Simulation summary

We ran r2SCAN on NaFeS2 (Cmce) and found that its average volume per atom is 22.6 Å³ per atom. Experiment gives NaFeS2 (I222) a volume of 22.84 Å³/atom (diffraction). When colquiriite-type LiCaCoF₆ (non-spin-polarized) is calculated with r2SCAN, the average volume per atom is 11.1 Å³ per atom. When tetragonal La3 Pt2 (P4/mbm) is calculated with PBE, the average volume per atom is 27.3 Å³ per atom. We ran r2SCAN on cubic C1 Ir3 Mn1 (Pm-3m) and found that its average volume per atom is 13.4 Å³ per atom. When pyrochlore Sm₂Ti₂O₇ is calculated with r2SCAN, the average volume per atom is 12.2 Å³ per atom. We ran PBE on monoclinic Gd2 S3 Se1 Zn1 (Pc) and found that its average volume per atom is 22.9 Å³ per atom. We ran r2SCAN on cubic Hf1 Li1 Os1 Sb1 (F-43m) and found that its average volume per atom is 16.5 Å³ per atom. We ran r2SCAN+rVV10 on orthorhombic F1 H1 (Cmcm) and found that its average volume per atom is 8.3 Å³ per atom. We ran r2SCAN on hexagonal B1 La1 Rh4 (P6/mmm) (non-spin-polarized) and found that its average volume per atom is 15.6 Å³ per atom. We ran PBE on tetragonal As1 Mn1 Rh1 (P4/nmm) and found that its average volume per atom is 15.3 Å³ per atom. Measurements on As1 Mn1 Rh1 (P-62m) find a volume of 15.02 Å³/atom (diffraction). We ran r2SCAN on PbFe4S7 (P1) and found that its average volume per atom is 23.2 Å³ per atom. When Tc4AlSi3 (I4/mmm) is calculated with r2SCAN, the average volume per atom is 13.0 Å³ per atom. When hexagonal As1 Fe1 Nb1 (P-62m) (non-spin-polarized) is calculated with PBE, the average volume per atom is 14.1 Å³ per atom. When Lu4IrAu3 (Pm) (no spin) is calculated with r2SCAN, the average volume per atom is 21.7 Å³ per atom. We ran r2SCAN on tetragonal Ca3 Cl2 Cu2 O4 (I4/mmm) and found that its average volume per atom is 14.4 Å³ per atom. When rhombohedral Al4 Ni1 Rh1 (R-3m) is calculated with PBE, the average volume per atom is 16.1 Å³ per atom.